Compound; Symmetry; System; Theory; Remark; Result; measured
cubic ordered Sn0.375Si0.125Ge0.5; P-43m, #215; -; r²SCAN+SOC; -; mean atomic volume 26.7 Å³/atom; -
SnSe2; I-42d; -; PBE; -; "second-order elastic constant C13 11.02 GPa; second-order elastic constant C33 21.16 GPa; second-order elastic constant C44 9.27 GPa; Voigt-Reuss-Hill Poisson ratio ν_VRH 0.248; longitudinal sound speed in the polycrystalline material 2.024 km/s; S-wave velocity of the polycrystalline material 1.172 km/s"; -
dhcp palladium; P63/mmc, #194; (0001) biaxial strain, ε = +1%; PBE; -; "a 2.807 Å; cell length c 9.078 Å; crystallographic density Dx 11.41 g/cm^3; mean NN distance 2.789 Å; shortest center-to-vertex distance in the Pd coordination polyhedron 2.789 Å; d_max from Pd to its first coordination shell 2.807 Å"; unstrained Pd (Fm-3m): density = 12 g/cm³ (at STP)
HfTiI8; P2; +1% uniaxial strain along [100]; PBE+D3(BJ); doubtful; electron band mass 2.18 m_0; -
orthorhombic CaPbZr2O6; Amm2, #38; -; PBE; doubtful; electron band mass 0.85 m_0; -
Ba8Pb2AsP; Amm2; -; PBE; -; DOS within ~0.4 eV of EF 0.648 states/eV per atom; -
orthorhombic ordered W0.25Mo0.75Te2; Pmm2, #25; -; rev-vdW-DF2; -; mean atomic volume 25.4 Å³/atom; -
cubic hafnium(IV) oxide; -; -; r2SCAN; -; ΔE (vs. Pbca phase) 71.20 meV/atom; -
RbCdCoF6; Imma; -; PBE+U; -; enthalpy of formation -2.53 eV atom⁻¹; -
Pb2LaPS6; C2/m; -; PBEsol; doubtful: it includes the strain energy of another functional's geometry; enthalpy of formation -0.62 eV atom⁻¹; -
orthorhombic ordered InP0.25As0.5Sb0.25; Pmm2, #25; -; HSE06; -; calculated energy band gap 0.23 eV; -
Li4AsH; I41/a; -; HSE06@PBE; -; calculated energy band gap 1.57 eV; -
orthorhombic Ru3NiSi3; Pnma, #62; -; PBE; -; mean atomic volume 12.4 Å³/atom; -
orthorhombic ordered Ta0.5Nb0.5N; Amm2, #38; -; r2SCAN; -; mean atomic volume 10.7 Å³/atom; -
trigonal Ti3Nb3C4; P-3m1, #164; external pressure of 5 GPa; r2SCAN; -; DOS within ~0.2 eV of EF 0.414 states/eV per atom; -
BiCl3; -; sheet; HSE06@PBE; -; VBM depth below vacuum 8.32 eV; -
orthorhombic Pt5PdGe2Si; Amm2, #38; external pressure of 3 GPa; r2SCAN; -; DOS within ~0.2 eV of EF 0.208 states/eV per atom; -
trigonal ZrNb2CN2; P-3m1, #164; -; MACE-MPA-0 (machine-learned potential); without LO-TO splitting; highest Γ-point phonon frequency 493 cm⁻¹; -
trigonal tellurium; -; -; LDA; -; mean atomic volume 31.0 Å³/atom; volume = 33.99 Å³/atom (diffraction)
hexagonal tantalum(III) nitride; P63/mmc, #194; -; PBEsol; doubtful; Fermi velocity averaged over the Fermi surface 4.389 10⁵ m/s; -
Al4PN3; P-43m; -; PBE; -; "calculated Vickers hardness (empirical relation) 12.69 GPa; longitudinal sound speed in the polycrystalline material 9.449 km/s; S-wave velocity of the polycrystalline material 5.362 km/s; θD^el 757.9 K"; -
orthorhombic ordered Zr0.25Ti0.75S2; Cmmm, #65; -; PBEsol; doubtful: it includes the strain energy of another functional's geometry; enthalpy of formation -1.29 eV atom⁻¹; -
monoclinic ScNbVMo; Pm, #6; [100] axis strained uniaxially by +2.25%; r²SCAN+rVV10; -; "DOS within ~0.2 eV of EF 1.184 states/eV per atom; Fermi velocity averaged over the Fermi surface 2.932 10⁵ m/s"; -
rhombohedral BaSnO2; R3m, #160; -; MACE-MPA-0 (machine-learned potential); -; enthalpy of formation -1.95 eV atom⁻¹; -